Computed values

Crystal & Space group & Case & Functional & Remark & Result & experimental value \\
\hline
FrAg2CuSe2 & C2/m, No. 12 & calcium at the silver position, substituted fraction x = 1/8 & PBEsol & doubtful: the moment doesn't fit the electron count, so bands are partly filled on this k-mesh & calculated widest DOS gap near the Fermi level E_F 1.316 eV; calculated highest occupied to lowest unoccupied eigenvalue gap 0.000 eV & - \\
Y4InSnC2 & P-6m2, No. 187 & - & LDA & - & electronic DOS in a window of about ±0.4 eV centered on the Fermi energy 0.585 states/eV per atom & - \\
AgAsO3(110) surface & C2/m, No. 12 & slab thickness = 8.2 Å & PBEsol & - & E_surf 0.65 J/m² & - \\
ZrZn3 & P63/mmc, No. 194 & - & r²SCAN & - & electronic DOS in a window of about ±0.2 eV centered on the Fermi energy 0.382 states/eV per atom & - \\
copper metasilicate & Pmma, No. 51 & vanadium at the copper position, 25% V doping & rVV10 & not the ground state & calculated widest DOS gap near the Fermi level E_F 0.701 eV; calculated highest occupied to lowest unoccupied eigenvalue gap 0.000 eV & undoped CuSiO3 (dehydrated dioptase, R-3): band gap = 3.52 eV (powder, 300 K, UV-VIS reflectance) \\
diiron carbide(010) surface & Pbcm, No. 57 & slab thickness = 7.3 Å & GAM & - & net magnetic moment μ 1.39 μB/atom & - \\
Mg3CdZn2S6 & R3m & neutral Mg vacancy (site 2 of 3), 48-atom cell & r²SCAN+rVV10 & - & net spin magnetization integrated over the cell 1.932 μB; largest local magnetic moment (spin contribution) 0.411 μB & - \\
NbRuP(001) surface & Pnma, No. 62 & slab thickness = 7.1 Å & HSEsol & - & work function φ 4.11 eV & - \\
antiperovskite Ce3AlC & - & tin at the aluminum position, substituted fraction x = 1/8 & SevenNet-l3i5 (machine-learned potential) & - & substitutional energy -1.16 eV & - \\
Pd6CuIn & P4/mmm, No. 123 & platinum at the palladium position (next to 2 Cu, 2 In and 8 Pd), substituted fraction x = 1/24 & PBEsol & - & electronic DOS in a window of about ±0.4 eV centered on the Fermi energy 0.870 states/eV per atom & - \\
Sc2MoAl3 & R-3m, No. 166 & neutral molybdenum antisite on the scandium site, 24-atom cell, μ_i = μ_i(pure element) & PBEsol & - & E_f 1.62 eV & - \\
Sc4BBr3Cl2 & P-1, No. 2 & sulfur at the bromine position (site 1 of 2), substituted fraction x = 1/9 & HSE06 & doubtful: it includes the strain energy of another functional's geometry & substitutional energy -0.27 eV & - \\
ThOHCl & R-3m, No. 166 & sheet, 1 ML & r²SCAN+D3(BJ) & - & VBM depth below vacuum 8.26 eV & - \\
Ta3Nb4Mo & Im-3m, No. 229 & - & PBEsol & - & V/N 17.3 Å³ per atom & - \\
AgHgSI & P212121, No. 19 & tellurium at the iodine position, substituted fraction x = 1/8 & PET-MAD-S 1.6 (machine-learned potential) & - & substitutional energy 1.26 eV & - \\
Mg2NiAl3 & P63/mmc, No. 194 & - & PBEsol & - & elastic tensor component C33 181.5 GPa; elastic tensor component C44 49.00 GPa; Poisson's ratio (Voigt–Reuss–Hill average) 0.257 & - \\